Computed values

ordered Ta0.5Nb0.5C (P-6m2, hexagonal) (P-6m2 site ordering, fraction of unlike pairs = 62%) was studied in PBE, where its atomic volume equals 11.6 Å³ per atom.

Within MACE-MPA-0 (machine-learned potential), ordered Mg0.375Zn0.625O (P3m1, trigonal) is found to have an atomic volume of 12.3 Å³ per atom.

W6Mo (Fmmm, orthorhombic) (ε_biax = +2% in the (010) plane) was studied in r2SCAN, where its atomic volume equals 16.1 Å³ per atom.

In experiments on unstrained GaN (P63mc), the volume is 11.52 Å³/atom (diffraction). Within PET-OMat-S+D3(BJ) (machine-learned potential), hexagonal GaN (under uniaxial strain of -1% in the [11-20] direction) is found to have an atomic volume of 11.4 Å³ per atom.